Ag3LiH4F8 (R-3m), at 6 GPa by DFT (PBEsol) -> calculated min. direct gap 1.639 eV
SnGe3Si2N8 (Pm), +0.8% axial strain in the [010] direction by HSE06@PBE -> calculated min. direct gap 3.612 eV
SnSiO4 (I-4m2) by GW (G₀W₀@PBE) -> calculated min. direct gap 4.860 eV
wurtzite ZnS (P63mc), -2% axial strain in the [11-20] direction by DFT (r2SCAN) -> calculated min. direct gap 2.736 eV [measured: unstrained ZnS (2H, P63mc): band gap = 3.91 eV (2 K, gap at Gamma)]
cristobalite-type BAsO4 (I-4) by revPBE+D3(BJ) -> calculated min. direct gap 5.143 eV
SnPb4SeTe4 (R3m) by DFT (r2SCAN) -> calculated min. direct gap 0.691 eV
Ti2SnPb3O9 (P4mm) by PBE+U -> calculated min. direct gap 2.281 eV
Al2GaAs3 (I-4m2), in the GaAl2P3 lattice by HSE06@PBE -> calculated min. direct gap 2.216 eV
WSnO5 (Pm), sheared by +5.4% between the [100] and [010] axes by PBE0@PBE (remark: doubtful: the cells may differ in a second way, such as a distortion that only some of them made, so their differences needn't come from the stated change) -> calculated min. direct gap 3.666 eV
Cd2MgS2Se (P3m1) by hybrid DFT (HSE06) -> calculated min. direct gap 1.990 eV
SnAl4O8 (C2/m) by DFT (PBEsol) -> calculated min. direct gap 3.594 eV
BN (P-6m2), under biaxial strain of +2% in the (0001) plane, other dimensions fixed by GW (G₀W₀@PBEsol) -> calculated min. direct gap 5.882 eV [measured: BN (hexagonal (layered), P63/mmc): smallest direct gap = 6.42 eV (film, 300 K, photocurrent excitation spectroscopy)]
AlGaIn2N4 (P3m1), at 12 GPa by HSE06@PBE -> calculated min. direct gap 1.845 eV
cubic AlLaO3 (Pm-3m), -2% axial strain in the [001] direction by DFT (PBEsol) -> calculated min. direct gap 3.358 eV [measured: unstrained AlLaO3 (R-3c): band gap = 5.6 eV (single crystal, optical measurement)]
RuAsSb (Pmn21) by PBE0 -> calculated min. direct gap 1.715 eV
GaAuBr4 (C2/m), at 3 GPa by vdW-DF-cx -> calculated min. direct gap 1.477 eV
ZnMg3Se4 (P3m1) by DFT (LDA) -> calculated min. direct gap 1.869 eV
Li3N (P6/mmm) by hybrid DFT (HSE06) -> calculated min. direct gap 2.266 eV
Ge3Sn (P-3m1) by B3LYP (remark: doubtful: the step to a band edge, which was taken from another method's bands, may not hold here) -> calculated min. direct gap 0.347 eV
In8Se7S (P3m1), sheared by +2.25% between the [11-20] and [0001] axes by HSE06@PBE -> calculated min. direct gap 0.904 eV
SiGe (Pmm2), +0.8% biaxial strain in the (001) plane by GFN1-xTB (tight binding) -> calculated min. direct gap 0.262 eV
AlGaInN3 (P3m1), (0001) in-plane biaxial strain of +0.75% by HSE06@PBE -> calculated min. direct gap 1.606 eV
Ti3SrBa2O9 (Pmm2) by DFT (r2SCAN) -> calculated min. direct gap 2.645 eV
Sn4S5Se3 (Cm), ordering with Cm symmetry, 54% of pairs unlike by HSE06@PBE -> calculated min. direct gap 1.312 eV [measured: SnS1.25Se0.75 (alloy, P-3m1): optical gap = 1.71 eV (300 K, piezoreflectance)]
CdLi2SiO4 (C2/m) by HSE06@PBE -> calculated min. direct gap 4.377 eV
AlGaN2 (P3m1), (0001) in-plane biaxial strain of +1% by GW (G₀W₀@PBE) -> calculated min. direct gap 4.020 eV
Zr2SnSrO6 (P4/mmm) by DFT (PBE) -> calculated min. direct gap 2.951 eV
alpha-MgCl2, at 2 GPa by DFT (LDA) -> calculated min. direct gap 5.439 eV [measured: MgCl2 (R-3m) at ambient pressure: band gap = 9.2 eV]
rutile-type SiO2, -2.4% axial strain in the [110] direction by HSE06@PBE -> calculated min. direct gap 7.723 eV [measured: unstrained SiO2 (P42/mnm): optical gap = 8.75 eV (single crystal, 290 K, optical absorption threshold)]
TiZr3O8 (I-42m) by DFT (PBE) -> calculated min. direct gap 3.477 eV
Cd3SeTe2 (I-4m2), -2.4% uniaxial strain along [100] by DFT (PBE) -> calculated min. direct gap 0.340 eV
LiNbO3-type TaLiO3, under biaxial strain of -4.5% in the (0001) plane, other dimensions fixed by DFT (PBE) -> calculated min. direct gap 4.149 eV [measured: unstrained TaLiO3 (R3c): smallest direct gap = 4.9 eV (298 K)]